First-principles data

GGA-PBEsol predicts that the (001) surface of CoNiAl2 [#4] (film thickness 13.7 Å) has a WF of 4.53 eV. LDA predicts that Cs2TiBrI5 [#107] has a volume of 36.6 Å³ per atom. GGA-PBE gives the (11-20) surface of TiTaSi2 [#166] (film thickness 3.6 Å) a surface energy per unit area of 1.75 J/m². r²SCAN predicts that the (100) surface of AlCu [C2/m] (3.8 Å film) has a surface energy per unit area of 1.40 J/m². PET-OMAD-S (machine-learned potential) gives In3Al3As5P [#8] a volume of 24.9 Å³ per atom. GGA-PBE predicts that GeSn7 [P-43m] has a unit-cell parameter a of 6.547 Å. GGA-PBEsol gives the (010) surface of Sc2AlN3 [#15] (film thickness 13.9 Å) a valence band maximum below the vacuum level of 3.94 eV. rVV10 gives a neutral Te vacancy (site 1 of 3) in WMoSeTe3 [P3m1] (24-atom cell, from the pure elements) (remark: doubtful: it includes the strain energy of another functional's geometry) a ΔE_f of 1.85 eV. PBE+D3(BJ) gives Zr_i⁰ in ZrTiS4 [#164] (+1% biaxial (0001) strain, 24-atom supercell, elemental reference states) a ΔE_f of -3.07 eV. HSE06@PBE gives orthorhombic dicadmium stannate a calculated minimum vertical band gap of 1.859 eV. GGA-PBE gives a neutral K vacancy in KNa2AuO2 [Pnnm] (24-atom cell) an average outward movement of the atoms coordinating the defect site of 0.141 Å and a maximum atomic displacement in the host lattice of 0.155 Å. r2SCAN0 predicts that HfGeO4 (hafnium germanate) [#216] has a calculated band gap E_g of 7.29 eV. PET-MAD-S 1.6 (machine-learned potential) predicts that the (100) surface of matlockite (PbFCl) (film thickness 4.1 Å) has a surface energy per unit area of 0.26 J/m². GGA-PBEsol predicts that V_Ga⁰ in In2GaSb3 [#156] (24-atom cell, chemical potentials of the pure elements) has a ΔE_f of 1.99 eV. HSE06 gives V_Si⁰ in Si2GeO6 [#5] (cell size N_atoms = 36) (remark: doubtful) a calculated max. energy gap near E_F of 2.753 eV. GGA-PBE predicts that YNbO4 (yttrium orthoniobate) [#4] (remark: doubtful: it includes the strain energy of another functional's geometry) has a ΔH_f of -3.13 eV atom⁻¹. rVV10 gives a sheet of 3R-MoSe2 [R3m] (1 layer) a CBM depth below vacuum of 3.85 eV. GGA-PBEsol gives V_Si⁰ (site 5 of 5) in SnCSi14 [#111] (cell size N_atoms = 32) an average outward movement of the atoms coordinating the defect site of -0.332 Å and a maximum atomic displacement in the host lattice of 0.450 Å. GGA-PBE predicts that the (100) surface of MoAs2 (molybdenum diarsenide) [#12] (film thickness 7.9 Å) has a WF of 4.55 eV. mBJ gives AlNbO4 (aluminum orthoniobate) [#65] a calculated band gap E_g of 2.35 eV. PBE+D3(BJ) predicts that the (11-20) surface of Al3P2As [#156] (film thickness 3.9 Å) has a CBM depth below vacuum of 3.75 eV. rev-vdW-DF2 predicts that Nb2Sn2S5Se3 [#8] (remark: doubtful: the average over energy may be far from the value at the Fermi level itself, and can even change the other way) has a density of states N(E) averaged over approximately E_F ± 0.4 eV of 0.367 states/eV per atom. optB86b-vdW predicts that the (11-20) surface of CaCuP [#194] (film thickness 8.0 Å) has a CBM depth below vacuum of 3.09 eV. GGA-PBE gives the (110) surface of MnV [Pm-3m] (12.1 Å film) (remark: doubtful) a WF of 4.74 eV. In experiments on ZnSe (F-43m), a = 5.667 Å (cubic) and the density is 5.266 g/cm³. GGA-PBEsol gives zinc-blende ZnSe [F-43m] a unit-cell parameter a of 5.634 Å, a theoretical density of 5.362 g/cm^3, a mean distance to the closest neighbouring atom of 2.440 Å and an average nearest-neighbor distance around Se (CN = 4) of 2.440 Å. GGA-PBEsol gives the (010) surface of RuCoCuAl3 [#38] (film thickness 6.2 Å) (remark: doubtful) a maximum site-projected spin moment of 0.264 μ_B. Experimentally, BN (hexagonal (layered), P63/mmc) has a smallest direct gap of 6.42 eV (film, 300 K, photocurrent excitation spectroscopy). GGA-PBE predicts that c-boron nitride has a calculated minimum vertical band gap of 8.787 eV. GGA-PBE predicts that ScTaRu2Si2 [#31] has a density of states N(E) averaged over approximately E_F ± 0.4 eV of 0.536 states/eV per atom. Experimentally, bulk Si (diamond cubic, Fd-3m) has a band gap of 1.12 eV (300 K, absorptance spectroscopy with Tauc analysis). PW91 gives the (111) surface of elemental silicon-I (hydrogen-terminated film, 12.6 Å thick) a calculated band gap E_g of 1.02 eV. AM05 gives B_Ni⁰ in LaNiBN [#129] (32-atom cell, chemical potentials of the pure elements) (remark: doubtful: it includes the strain energy of another functional's geometry) a ΔE_f of 1.36 eV. GGA-PBE predicts that V_Zn⁰ in Zn4SnSiO8 [#216] (cell size N_atoms = 28) has an average outward movement of the atoms coordinating the defect site of 0.101 Å and a maximum atomic displacement in the host lattice of 0.182 Å. GGA-PBEsol gives a neutral Hf vacancy in a sheet of HfTaS2Te2 (36-atom cell) a WF of 4.89 eV.